Calculated properties

## MnCo3 (I4/mmm)
PBEsol+SOC results
remark: doubtful
magnetization M: 0.01 Bohr magnetons per atom
observed: Co0.75Mn0.25 (alloy, Fm-3m): saturation moment per atom = 0.5 μB (magnetisation)

## ZrTi3Au4In8 (I4/mmm, tetragonal)
GGA-PBEsol results
average DOS within approximately ±0.4 eV of the Fermi level: 0.509 states/eV per atom
energy relative to the composition-weighted average of TiAuIn2 and ZrAuIn2 in their P4/mmm forms: 4.025 meV per atom

## SrMgGe (Pnma, orthorhombic), (001) facet, 8.5 Å thin film
PET-MAD-S 1.6 (machine-learned potential) results
surface energy per unit area: 0.77 J m⁻²

## PdAu (Pmma, orthorhombic)
r²SCAN results
average DOS within approximately ±0.4 eV of the Fermi level: 0.816 states/eV per atom

## Zn3Al2Se6 (R3, rhombohedral), Zn-site In, 8.33% In-doped
r²SCAN results
remark: doubtful: the moment doesn't fit the electron count, so bands are partly filled on this k-mesh
M_tot per cell: 0.750 μ_B
largest on-site spin moment: 0.181 μ_B

## Na2GaI3 (C2/m, monoclinic), I-site Cl (site 1 of 2), 1 out of 15
SG4 results
calculated widest gap in the density of states around E_F: 2.370 eV
calculated HOMO-LUMO energy gap ΔE_HL: 2.370 eV

## Sc3RuGa2Al2Zn (Amm2, orthorhombic)
r²SCAN+SOC results
enthalpy of formation: -0.65 eV atom⁻¹

## Li2PdI6 (P-31m)
rVV10 results
elastic stiffness c13: 8.10 GPa
elastic stiffness c33: 23.18 GPa
elastic stiffness c44: 0.44 GPa
Poisson's ratio ν_H in the Hill approximation: 0.385

## TaSe2 (Cmce, orthorhombic), 2D sheet, 2-layer
r²SCAN+D3(BJ) results
cleavage energy: 0.45 J m⁻²

## Sc3NiGa2Al3 (P31m)
PBEsol+DMFT results
largest local d moment surviving at long times in the paramagnet: 0.014 μ_B
max. instantaneous d moment: 0.990 μ_B

## Cd4HgS4Se (Cm), (010) surface, 6.2 Å film
SOGGA results
E_vac − E_CBM: 4.17 eV

## MnFeCoPt (P4mm, tetragonal)
TM results
average DOS within approximately ±0.4 eV of the Fermi level: 0.962 states/eV per atom
electron spin polarization in an energy window around E_F: 4.48 %
largest on-site spin moment: 3.091 μ_B

## chalcopyrite AgGaS2 (I-42d), Cu substituting for Ag, 1 in 8
SevenNet-l3i5 (machine-learned potential) results
substitution energy E_sub: -0.05 eV

## Ti5TaIr2 (P-4m2, tetragonal), Ir-site Ni, 1 out of 8
HSE06 results
average DOS within approximately ±0.4 eV of the Fermi level: 0.779 states/eV per atom

## LaNiSiN (P4/nmm, tetragonal), N-site P, 1 out of 8
r²SCAN results
lattice parameter a: 3.877 Å
lattice constant c: 8.397 Å
d_avg (doped site to nearest atom): 2.190 Å
relative variation of the volume per atom: 3.443 %

## Hf3Ti2S2Se8 (C2/m), sheet, 2 layers
r²SCAN+D3(BJ)-ATM results
E_vac − E_CBM: 5.44 eV

## YIr3Al2 (P6/mmm)
r²SCAN results
average DOS within approximately ±0.4 eV of the Fermi level: 0.573 states/eV per atom
modulus of rigidity (Hill average): 101.7 GPa
Young's modulus (Voigt–Reuss–Hill average): 258.9 GPa
elastic stiffness c11: 332.3 GPa
elastic stiffness c12: 104.1 GPa
elastic stiffness c13: 126.5 GPa

## Zr2PtGe (P21/m), (010) surface, 3.9 Å film
GGA-PBEsol results
average DOS within approximately ±0.2 eV of the Fermi level: 1.143 states/eV per atom

## W3MoS7Se (Pm), Cl substituting for S (site 6 of 7), 1 in 28
HSE06 results
remark: doubtful: a missing or small moment may come from starting with too little spin, or none
calculated widest gap in the density of states around E_F: 1.364 eV
calculated HOMO-LUMO energy gap ΔE_HL: 0.000 eV

## ordered HgSe0.75S0.25 (Cm, monoclinic)
LDA results
V/N: 27.3 Å³ per atom

## HfSe2, 2D sheet
HSE06 results
E_vac − E_CBM: 4.76 eV

## VSiC2 (P3m1, trigonal)
GGA-PBEsol results
average DOS within approximately ±0.4 eV of the Fermi level: 0.379 states/eV per atom

## NaGaAs (C2/m, monoclinic), neutral Na-site vacancy, simulation box of 36 atoms
HSE06 results
remark: doubtful: the k-mesh, or the interpolation on it, may be too coarse
M_tot per cell: 1 μ_B
largest on-site spin moment: 0.045 μ_B

## Si (C2/m, monoclinic), (100) facet, 12.0 Å layer with hydrogen surface passivation
GGA-PBEsol results
ionisation energy: 4.67 eV